First-principles data

Compound, Space group, Case, Functional, Remark, Result, observed
marcasite-type FeSe2, Pnnm, -1% biaxial strain in the (010) plane, SevenNet-l3i5 (machine-learned potential), -, energy relative to the unstrained structure 1.869 meV per atom; average in-plane stress (tensile positive) -1.792 GPa, -
KAuZrS3, Cmcm, -, DFT (PBEsol), -, calculated VBM–CBM gap 0.62 eV, -
BiN2Sc, #12, -, DFT (PBE), -, m_h* (harmonic average over directions) 0.393 m_e, -
MgO4Sn3, #6, -, DFT (PBEsol), -, calculated VBM–CBM gap 0.91 eV, -
calcium monotelluride (CaTe), #194, -, DFT (PBE), -, cell volume per atom 40.6 A^3/atom, CaTe (Fm-3m): volume = 31.93 Å³/atom (diffraction)
GeOs, #198, -, PET-MAD-S 1.6 (machine-learned potential), -, cell volume per atom 14.8 A^3/atom, -
B2 TiZn, -, "biaxially strained by +1.6% in the (001) plane, cell otherwise fixed", WC, without LO-TO splitting, highest phonon wavenumber at q = 0 (without LO–TO splitting) 237 cm-1, -
CuKN2Nb, #115, -, DFT (PBE), -, cell volume per atom 17.6 A^3/atom, -
Hf5CuSn3, P63/mcm, -, DFT (PBEsol), -, DOS near E_F (about ±0.4 eV) 0.704 states/eV per atom, -
O6Pb2SnTi, #25, biaxially strained by -1% in the (001) plane, LAK, -, calculated VBM–CBM gap 2.60 eV, -
ordered Ge0.5Si2.5N4, #82, under uniaxial strain of -2% in the [110] direction, PET-MAD-S 1.6 (machine-learned potential), -, energy relative to the unstrained structure 4.641 meV per atom; σ_uniaxial (tensile > 0) -7.588 GPa, -
gallium(III) antimonide (GaSb), -, biaxially strained by +3% in the (001) plane, RPBE+D3, without LO-TO splitting, highest phonon wavenumber at q = 0 (without LO–TO splitting) 208 cm-1, "GaSb (F-43m): highest zone-centre phonon = 226 cm⁻¹ (by Raman scattering, on a bulk sample)"